[r2SCAN] LiMnCoAs [F-43m]: magnetic moment = 1.00 μB/atom
[r2SCANh] CaCdB2O5 [Pc]: formation energy ΔEcp relative to the most competing phases = 7 meV atom⁻¹
[r2SCAN] U2Co3Si [P6_3/mmc]: magnetic moment = 0.00 μB/atom
[r2SCAN+U] V2O3F4 [Cc]: calculated density = 2.77 g/cm³, formation energy ΔEcp relative to the most competing phases = 29 meV atom⁻¹
[r2SCAN+rVV10] AgRuF7 [Imma]: cell volume per atom = 15.3 Å^3/atom; vs observed: AgRuF7 (P21/c): volume = 14.41 Å³/atom (diffraction)
[r2SCAN] Ce3O5F2 [R-3m], spin-restricted: cell volume per atom = 12.9 Å^3/atom
[LDA] SmMnB2 [Pnma], compare: mixture (remark: 4f moments left out): maximum atomic moment m_max within the LDA = 0.00 μB
[PBE] Zr4Ru7As6 [Im-3m]: cell volume per atom = 16.1 Å^3/atom
[r2SCAN+rVV10] tantalum dioxide chloride [Cmcm]: incompressibility = 67 GPa
[r2SCAN] Na2ZnSi [Cmcm]: magnetic moment = 0.00 μB/atom
[r2SCAN] CoPt [P63/mmc]: largest atom-resolved magnetic moment = 2.16 μB, μ_0M_s = 1.01 T, magnitude of the spin polarization at the Fermi level = 65 %, energy by which FM order is favored over the best competing order = 77.1 meV per magnetic atom; vs observed: CoPt (L1_0, P4/mmm): saturation magnetisation = 1.02 T; CoPt (P4/mmm): ordered moment = 1.7 μB (powder, for Co, neutron diffraction)
[PBE] NaZnGe [P63/mmc]: formation energy = -0.05 eV per atom